DFT results

Task: estimate the HSE06 result for ordered Sr₂.₅Ca₀.₅Ag₂Hg (space group C2/m, monoclinic).
Answer: calculated VBM–CBM gap 0.00 eV

Q: What does HSE12s give for Zr₂Mo₃N₅ (space group P6̄m2, hexagonal)?
A: The calculated VBM–CBM gap is 0.00 eV.

Task: estimate the GLLB-SC result for KTaO3 (space group Pm-3m) (+1.8% shear strain between [001] and [110]).
Answer: calculated VBM–CBM gap 4.40 eV
Experimentally, unstrained KTaO3 (Pm-3m) has a band gap of 3.5 eV (powder, diffuse reflectance).

Task: estimate the HSE06 result for KTlIn₂Cl₄ (space group P2/m, monoclinic).
Answer: calculated VBM–CBM gap 2.70 eV

Q: What does HSE06 give for CsYIn2I6 (space group R3)?
A: The calculated VBM–CBM gap is 2.72 eV.

Task: estimate the r²SCAN result for NiCu2 (space group P-3m1).
Answer: calculated VBM–CBM gap 0.00 eV

Task: estimate the mBJ result for ordered Cs₀.₅Rb₀.₅In₀.₅Ga₀.₅O₂ (space group I4̄, tetragonal) (at 6 GPa).
Answer: calculated VBM–CBM gap 4.44 eV

Task: estimate the GW (G₀W₀@r²SCAN) result for AgSbF6 (space group R-3).
Answer: calculated VBM–CBM gap 5.06 eV

Q: What does HSE06+D3(BJ) give for ZnGa₂GeO₆ (space group P3̄m1, trigonal)?
A: The calculated VBM–CBM gap is 1.27 eV.

Task: estimate the HSE06 result for ScAl₂N₃ (space group I4̄m2, tetragonal).
Answer: calculated VBM–CBM gap 3.63 eV

Task: estimate the r²SCAN result for HfGeO₄ (space group I4₁/a, tetragonal) (+2.4% biaxial strain in the (001) plane).
Answer: calculated VBM–CBM gap 4.62 eV

Q: What does HSE06 give for BaSrPt2Ga2 (space group P-3m1)?
A: The calculated VBM–CBM gap is 0.00 eV.

Q: What does HSE06 give for Hg₃S₂Se (space group Cmc2₁, orthorhombic) (on the lattice of Cd3S2Se)?
A: The calculated VBM–CBM gap is 0.32 eV.

Task: estimate the optB88-vdW result for LaCu₂Zn₂ (space group Fmmm, orthorhombic).
Answer: calculated VBM–CBM gap 0.00 eV

Q: What does LDA+SOC give for RbCuC₂ (space group P4/mmm, tetragonal)?
A: The calculated VBM–CBM gap is 1.53 eV.

Task: estimate the N12 result for MnSe (space group R-3m).
Answer: calculated VBM–CBM gap 0.00 eV
Measurements on MnSe (NaCl type, Fm-3m) find a band gap of 2.5 eV.

Q: What does WC give for Au8SnSi (space group P-42m)?
A: The calculated VBM–CBM gap is 0.00 eV.

Task: estimate the HSE06 result for NiPdAg2O4 (space group P2/m).
Answer: calculated VBM–CBM gap 1.44 eV

Q: What does r²SCAN+SOC give for ordered Al₀.₅In₀.₂₅Ga₀.₂₅As₀.₂₅Sb₀.₇₅ (space group Amm2, orthorhombic)?
A: The calculated VBM–CBM gap is 0.00 eV.

Q: What does PBE0 give for ordered Cd₀.₇₅Zn₀.₂₅S₀.₇₅Te₀.₂₅ (space group P3m1, trigonal) (+3% biaxial strain in the (0001) plane, other dimensions held)?
A: The calculated VBM–CBM gap is 1.31 eV.

Q: What does HSE06 give for Ir4Ni (space group R-3m) (-3% biaxial strain in the (0001) plane, other dimensions held)?
A: The calculated VBM–CBM gap is 0.00 eV.

Task: estimate the LDA result for Be₂CdZn₂S₅ (space group R3m, rhombohedral) (at 4 GPa).
Answer: calculated VBM–CBM gap 2.03 eV

Q: What does HSE06 give for Ba₂Ag₂Cd₂S₅ (space group C2/m, monoclinic)?
A: The calculated VBM–CBM gap is 2.05 eV.

Task: estimate the LDA result for alpha-CdSO₄ (space group Pmn2₁, orthorhombic) (at 8 GPa).
Answer: calculated VBM–CBM gap 3.88 eV